Computed values

PBEsol gives orthorhombic cesium lead bromide in Pnma an elastic Debye temperature of 117.8 K.

HSE06 predicts that barium zirconate in I4/mcm (remark: doubtful: two programs disagree under PBEsol) has an elastic Debye temperature of 533.0 K. Measurements on BaZrO3 (Pm-3m) find a Debye temperature of 544 K (from elastic constants, ultrasonic pulse echo).

LDA predicts that Rb₂HgSnSe₄ in I-42m has an elastic Debye temperature of 172.3 K.

r²SCAN predicts that TaIrSi in Pnma has an elastic Debye temperature of 411.7 K.

r²SCAN gives Al₃PO₇ in R3m an elastic Debye temperature of 827.9 K.

MACE-MPA-0 (machine-learned potential) predicts that InGaNAs in Pmm2 (remark: doubtful: it relaxed to a cell whose proportions differ from the given one's by over 8%) has an elastic Debye temperature of 230.4 K.

r²SCAN predicts that HfTi₂N₂ in Immm has an elastic Debye temperature of 596.1 K.

PBEsol gives ZrTiAg₈ in C2/m an elastic Debye temperature of 260.8 K.

r²SCAN gives WIr₂ in C2/m an elastic Debye temperature of 392.9 K.

PBEsol gives MgCdBe₂Se₄ in P3m1 an elastic Debye temperature of 242.8 K.

PET-OMAD-S (machine-learned potential) predicts that In₈AlGaP₆As₄ in C2 has an elastic Debye temperature of 279.6 K.

PBEsol predicts that SrLa₂TiO₆ in R-3 has an elastic Debye temperature of 390.9 K.

PBEsol gives lanthanum zirconate in C2/m an elastic Debye temperature of 278.7 K.

r²SCAN gives Au3TaS3Te in R3m an elastic Debye temperature of 169.3 K.

LDA gives CsLi2Cl3 in P-4m2 an elastic Debye temperature of 231.0 K.

PBEsol gives Cd2MnPN4 in Amm2 (on the lattice of Zn2MnPN4) an elastic Debye temperature of 285.3 K.

HSE06 predicts that Al₅As₄P in I-4 has an elastic Debye temperature of 427.9 K.

PBEsol predicts that CoNi2Al8 in P-1 (remark: doubtful: it relaxed to a cell whose proportions differ from the given one's by over 8%) has an elastic Debye temperature of 504.7 K.

r²SCAN gives Sc₄SbS₃ in Pmm2 an elastic Debye temperature of 451.4 K.

PBEsol predicts that YZn4Ga2 in Cmmm (at 5 GPa) has an elastic Debye temperature of 355.3 K.

SevenNet-l3i5 (machine-learned potential) gives Y₃Sc₃C₂ in C2/m (C2/m ordering, 61% unlike pairs) an elastic Debye temperature of 350.0 K.

optB88-vdW gives cadmium telluride in Pnma an elastic Debye temperature of 129.7 K. When CdTe (F-43m) is measured, the Debye temperature is 160 K (calorimetric, limit T to 0 K).

r²SCAN gives Mg2CuAlTe4 in I-42m an elastic Debye temperature of 216.3 K.

PBEsol predicts that Cd₃SeTe₂ in P-3m1 has an elastic Debye temperature of 208.2 K.

PBEsol predicts that AlCo in Pnma has an elastic Debye temperature of 419.7 K. Experimentally, AlCo (Pm-3m) has a Debye temperature of 630 K (calorimetric, adiabatic low-temperature calorimetry).

r²SCAN gives Ru₂BC₃ in Fmm2 an elastic Debye temperature of 640.2 K.

SevenNet-l3i5 (machine-learned potential) gives Na₂BrI in P4/mmm an elastic Debye temperature of 167.2 K.

PBEsol predicts that HfRhSn in Pnma has an elastic Debye temperature of 260.9 K.

PET-OMat-S (machine-learned potential) gives Ga₂AlAs₃ in C222 an elastic Debye temperature of 337.7 K.

PBEsol gives MnNi₂Ga₃ in P4/mmm (lattice parameters set to MnNi₂Al₃ values) an elastic Debye temperature of 372.6 K.

SevenNet-l3i5 (machine-learned potential) predicts that B₄P₃As in Amm2 has an elastic Debye temperature of 613.8 K.

PBEsol gives Ag₂AlGaO₄ in P2/m an elastic Debye temperature of 426.5 K.